Crystal & Symmetry & experimental value & Functional & Remark & Formation enthalpy [eV/atom] \\
\hline
CoCrO4 & Pnma & - & DFT (PBEsol) & - & -1.5 \\
monoclinic ScBN₂ & Cm & - & DFT (r2SCAN) & doubtful: it includes the strain energy of another functional's geometry & -0.8 \\
rhombohedral PbTiO₃ & R3m & PbTiO3 (P4mm): formation enthalpy -1191 kJ/mol (single crystal, 298 K, Knudsen effusion mass spectrometry with DSC heat capacities) & DFT (PBEsol) & - & -2.4 \\
monoclinic ordered Mg₀.₅Zn₀.₅Cl₂ & P2/m & - & PBE+D3(BJ) & - & -1.6 \\
trigonal TiTaAlC & P3̄m1 & - & PET-OMat-S (machine-learned potential) & - & -0.7 \\
Pt3Zn3SiSn & Amm2 & - & DFT (PBEsol) & doubtful: it includes the strain energy of another functional's geometry & -0.3 \\
triclinic HfPbGeSiO₈ & P1̄ & - & LAK & doubtful: it includes the strain energy of another functional's geometry & -2.3 \\
ZnN2H4Te & P21 & - & DFT (r2SCAN) & - & -0.2 \\